Task: estimate the PBE result for Cr2S3 (chromium sesquisulfide) (No. 70).
Answer: maximum local magnetic moment 2.61 μB, net magnetization 0.00 T and lowest energy among non-FM spin configurations, referenced to FM -36 meV per magnetic atom
Measurements on Cr2S3 (β, R-3) find an ordered moment of 1.82 μB (for Cr, 4.2 K, Cr III site).

Q: What does r2SCAN+rVV10 give for Mn2TiSn (No. 225)?
A: The maximum local magnetic moment is 3.42 μB, the net magnetization is 0.92 T and the absolute DOS spin polarization at EF is 34 %.

Task: estimate the PBE result for rhombohedral Gd2Fe17 (R-3m).
Answer: maximum local magnetic moment 7.19 μB, net magnetization 1.10 T, absolute DOS spin polarization at EF 10 % and lowest energy among non-FM spin configurations, referenced to FM -31 meV per magnetic atom
Experimentally, Gd2Fe17 (R-3m) has a saturation magnetisation of 1.02 T (Th2Zn17 type, 4.2 K).

Task: estimate the r2SCAN+U result for Mn3Pd2F10 (No. 58).
Answer: maximum local magnetic moment 4.20 μB, net magnetization 0.00 T and lowest energy among non-FM spin configurations, referenced to FM -77 meV per magnetic atom

Task: estimate the r²SCAN result for LuMnAl (P4/nmm).
Answer: maximum local magnetic moment 3.71 μB, net magnetization 0.00 T, absolute DOS spin polarization at EF 0.0 % and lowest energy among non-FM spin configurations, referenced to FM -117.9 meV per magnetic atom

Task: estimate the r2SCAN+U result for Ag2CoCrO4 (P-3m1).
Answer: maximum local magnetic moment 2.40 μB, net magnetization 0.00 T and lowest energy among non-FM spin configurations, referenced to FM -21 meV per magnetic atom

Task: estimate the r2SCAN+U result for NaCo3O6·2H2O (No. 12).
Answer: maximum local magnetic moment 1.05 μB, net magnetization 0.00 T and lowest energy among non-FM spin configurations, referenced to FM -22 meV per magnetic atom

Task: estimate the r2SCAN+U result for CdFe2OCl6 (No. 148).
Answer: maximum local magnetic moment 3.54 μB, net magnetization 0.00 T and lowest energy among non-FM spin configurations, referenced to FM -196 meV per magnetic atom

Q: What does r²SCAN give for Ba3SrCuO5 (No. 59)?
A: The maximum local magnetic moment is 0.43 μB, the net magnetization is 0.00 T and the lowest energy among non-FM spin configurations, referenced to FM is -56 meV per magnetic atom.

Q: What does r2SCAN+U give for Fe2GeO5 (No. 15)?
A: The maximum local magnetic moment is 3.86 μB, the net magnetization is 0.00 T and the lowest energy among non-FM spin configurations, referenced to FM is -140 meV per magnetic atom.

Task: estimate the r2SCAN+U result for YFeF6 (No. 148).
Answer: maximum local magnetic moment 4.12 μB, net magnetization 0.00 T and lowest energy among non-FM spin configurations, referenced to FM -2 meV per magnetic atom

Q: What does r²SCAN give for RbMnH3 (P63/mmc)?
A: The maximum local magnetic moment is 3.54 μB, the net magnetization is 0.00 T and the lowest energy among non-FM spin configurations, referenced to FM is -32 meV per magnetic atom.

Q: What does r2SCAN+U give for NaGdTiGeO6 (No. 4)?
A: The maximum local magnetic moment is 6.87 μB, the net magnetization is 0.00 T and the lowest energy among non-FM spin configurations, referenced to FM is -1 meV per magnetic atom.

Q: What does PBE give for Sc5Pb3C (No. 193)?
A: The maximum local magnetic moment is 0.25 μB, the net magnetization is 0.00 T, the absolute DOS spin polarization at EF is 0.0 % and the lowest energy among non-FM spin configurations, referenced to FM is -0.6 meV per magnetic atom.

Task: estimate the r²SCAN result for Gd2MnFeC4 (Pm) (remark: the magnetic order is undecided).
Answer: maximum local magnetic moment 7.02 μB, net magnetization 1.12 T, absolute DOS spin polarization at EF 38 % and lowest energy among non-FM spin configurations, referenced to FM -37 meV per magnetic atom

Task: estimate the r2SCAN+U result for Cs3NiO2(O2)2 (No. 2).
Answer: maximum local magnetic moment 0.78 μB, net magnetization 0.00 T and lowest energy among non-FM spin configurations, referenced to FM -1 meV per magnetic atom

Task: estimate the r²SCAN result for Eu2HF3 (No. 189) (remark: the magnetic order is undecided).
Answer: maximum local magnetic moment 6.76 μB, net magnetization 1.86 T and lowest energy among non-FM spin configurations, referenced to FM 1 meV per magnetic atom

Q: What does r2SCAN+U give for NiMnTc2O6 (No. 146)?
A: The maximum local magnetic moment is 4.04 μB, the net magnetization is 0.11 T and the lowest energy among non-FM spin configurations, referenced to FM is -169 meV per magnetic atom.

Q: What does PBE give for Cr4Ru3Pt9 (No. 139)?
A: The maximum local magnetic moment is 2.39 μB, the net magnetization is 0.37 T, the absolute DOS spin polarization at EF is 41 % and the lowest energy among non-FM spin configurations, referenced to FM is 51 meV per magnetic atom.

Task: estimate the r2SCAN+U result for pyrolusite (manganese dioxide).
Answer: maximum local magnetic moment 2.52 μB, net magnetization 0.00 T and lowest energy among non-FM spin configurations, referenced to FM -31.1 meV per magnetic atom
As measured, MnO2 (P42/mnm) has an ordered moment of 2.34 μB (for Mn).

Task: estimate the r²SCAN result for Na4PuO5 (No. 87).
Answer: maximum local magnetic moment 1.98 μB, net magnetization 0.18 T and lowest energy among non-FM spin configurations, referenced to FM 4 meV per magnetic atom

Q: What does r²SCAN give for K2NiSb2 (No. 65)?
A: The maximum local magnetic moment is 0.31 μB, the net magnetization is 0.00 T, the absolute DOS spin polarization at EF is 0.0 % and the lowest energy among non-FM spin configurations, referenced to FM is -10.4 meV per magnetic atom.

Q: What does r2SCAN+rVV10 give for CsMoI4 (No. 12)?
A: The maximum local magnetic moment is 2.35 μB and the net magnetization is 0.14 T.

Task: estimate the r²SCAN result for BaCu(SeO3)2 (No. 15) (remark: the magnetic order is undecided).
Answer: maximum local magnetic moment 0.66 μB, net magnetization 0.00 T and lowest energy among non-FM spin configurations, referenced to FM 0.0 meV per magnetic atom